{"compound": "L12 TiPd3", "method": "MACE-MPA-0 (machine-learned potential)", "average volume per atom [Å³ per atom]": 15, "lab value": "volume 13.94 Å³/atom (diffraction)"}
{"compound": "cubic ReO3", "system": "at a pressure of 3 GPa", "method": "SOGGA", "average volume per atom [Å³ per atom]": 13, "lab value": "ReO3 (Pm-3m) at ambient pressure: volume 13.02 Å³/atom (diffraction)"}
{"compound": "InAl4P4Sb", "space_group": "R3m", "system": "-1.5% uniaxial strain along [11-20]", "method": "PBEsol", "average volume per atom [Å³ per atom]": 23}
{"compound": "TiVCr4", "space_group": "F-43m, cubic", "method": "LDA", "average volume per atom [Å³ per atom]": 12}
{"compound": "Cu2CaGeS2Te2", "space_group": "Fmm2", "method": "HSE06", "average volume per atom [Å³ per atom]": 25}
{"compound": "Cu3O", "space_group": "P-31m, trigonal", "system": "at a pressure of 12 GPa", "method": "vdW-DF-C09", "average volume per atom [Å³ per atom]": 10}
{"compound": "Li3MgLa2Pd4", "space_group": "C222, orthorhombic", "method": "r2SCAN", "average volume per atom [Å³ per atom]": 20}
{"compound": "CaPdCu2", "space_group": "R3m, rhombohedral", "method": "HSE06", "average volume per atom [Å³ per atom]": 19}
{"compound": "Cd4ZnSeTe4", "space_group": "I-4m2, tetragonal", "method": "HISS", "average volume per atom [Å³ per atom]": 32}
{"compound": "Zr2TaNbGe2", "space_group": "Immm", "method": "LDA", "average volume per atom [Å³ per atom]": 18}
{"compound": "ordered Ta0.5Nb0.5P", "space_group": "Pmm2, orthorhombic", "method": "LDA", "average volume per atom [Å³ per atom]": 15}
{"compound": "PbO", "space_group": "Pnma, orthorhombic", "method": "LDA", "remark": "doubtful", "average volume per atom [Å³ per atom]": 18, "lab value": "PbO (P4/nmm): volume 19.64 Å³/atom (diffraction)"}
{"compound": "TaPt2Cu", "space_group": "Pmmm, orthorhombic", "method": "PBEsol", "average volume per atom [Å³ per atom]": 15}
{"compound": "InB4As5", "space_group": "Imm2, orthorhombic", "method": "PBEsol", "average volume per atom [Å³ per atom]": 16}
{"compound": "chalcopyrite CdSiP2", "system": "+1.2% strain applied along the [110] axis", "method": "PET-OMat-S (machine-learned potential)", "average volume per atom [Å³ per atom]": 22}
{"compound": "Sc6Ni2PdZn3", "space_group": "Cmmm, orthorhombic", "method": "PBEsol", "average volume per atom [Å³ per atom]": 17}
{"compound": "BaPt3", "space_group": "R-3m", "system": "-1.5% uniaxial strain along [11-20]", "method": "MACE-MPA-0 (machine-learned potential)", "average volume per atom [Å³ per atom]": 25}
{"compound": "TiVMoPt", "space_group": "F-43m", "method": "MACE-MPA-0 (machine-learned potential)", "average volume per atom [Å³ per atom]": 15}
{"compound": "TiO2-II", "space_group": "Pbcn, orthorhombic", "system": "+1.2% strain applied along the [010] axis", "method": "GFN1-xTB (tight binding)", "average volume per atom [Å³ per atom]": 9, "lab value": "unstrained TiO2 (P42/mnm): volume 10.38 Å³/atom (diffraction)"}
{"compound": "BP", "space_group": "P6_3/mmc, hexagonal", "method": "GFN1-xTB (tight binding)", "remark": "doubtful: it relaxed to a cell whose proportions differ from the given one's by over 8%", "average volume per atom [Å³ per atom]": 11, "lab value": "BP (F-43m): volume 11.68 Å³/atom (diffraction)"}
{"compound": "IrAl", "space_group": "P4/mmm, tetragonal", "method": "PBEsol", "average volume per atom [Å³ per atom]": 13}
{"compound": "scheelite-type ScVO4", "space_group": "I4_1/a, tetragonal", "system": "+2% (110) biaxial strain", "method": "PBEsol", "average volume per atom [Å³ per atom]": 10, "lab value": "unstrained ScVO4 (I41/amd): volume 11.72 Å³/atom (diffraction)"}
{"compound": "In2Se", "space_group": "R-3m, rhombohedral", "method": "SOGGA", "average volume per atom [Å³ per atom]": 26}
{"compound": "LiAuO2", "space_group": "C2/m", "method": "HSE06", "average volume per atom [Å³ per atom]": 11}